Calculated properties

Task: estimate the WC result for rhombohedral GaCoBa2 (R3m) (cell parameters taken from Ba2PtGa).
Answer: calculated bandgap 0.00 eV

Q: What does GW (G0W0 from r2SCAN) give for rhombohedral ordered Mg0.5Hg0.5S (R-3m) (at 2 GPa)?
A: The calculated bandgap is 2.88 eV.

Task: estimate the HSE06 result for vacancy-ordered double perovskite PbCs2Cl6 (Fm-3m).
Answer: calculated bandgap 2.56 eV

Q: What does LDA give for Sr2Ag (Pnnm) (at 1 GPa)?
A: The calculated bandgap is 0.00 eV.

Q: What does MS2 give for tetragonal B3N2P (I-4m2)?
A: The calculated bandgap is 1.77 eV.

Task: estimate the v2-sregTM result for tetragonal InCoSc2 (P4/mmm) (-1% (100) biaxial strain).
Answer: calculated bandgap 0.00 eV

Q: What does r2SCAN+D3(BJ)-ATM give for LiNbO2 (P63/mmc) (-3% uniaxial strain along [11-20], other dimensions held)?
A: The calculated bandgap is 1.73 eV.

Task: estimate the HISS result for triclinic WSc2Y4O12 (P1).
Answer: calculated bandgap 5.66 eV

Task: estimate the HISS result for orthorhombic ordered Ta0.5Nb0.5Bi (Pmm2) (-1% (010) biaxial strain).
Answer: calculated bandgap 0.00 eV

Q: What does LDA (VWN) give for orthorhombic Ga2InAuLa (Imm2)?
A: The calculated bandgap is 0.00 eV.

Task: estimate the PBEsol result for orthorhombic HfBa2OS3 (Immm).
Answer: calculated bandgap 1.55 eV

Q: What does r2SCAN give for CoPtO2 delafossite (+1.5% (10-10) biaxial strain)?
A: The calculated bandgap is 0.00 eV.
In experiments on unstrained CoPtO2 (delafossite 3R, R-3m), the band gap is 0 eV (metallic, no gap).

Q: What does PBEsol give for monoclinic Cu3LaGe (Cm)?
A: The calculated bandgap is 0.00 eV.

Task: estimate the LAK result for orthorhombic Au2SiSe3 (Cmc21).
Answer: calculated bandgap 1.61 eV

Q: What does vdW-DF-cx give for zinc-blende Si0.5Ge0.5 (F-43m) (+3% shear deformation between [001] and [110])?
A: The calculated bandgap is 0.47 eV.
In experiments on Si0.5Ge0.5 (alloy, amorphous), the optical gap is 1.45 eV (film, hydrogenated a-Si,Ge:H, about 50 at.% Ge, glow discharge, Tauc plot).

Task: estimate the LDA result for CrAl4 (Im-3m).
Answer: calculated bandgap 0.16 eV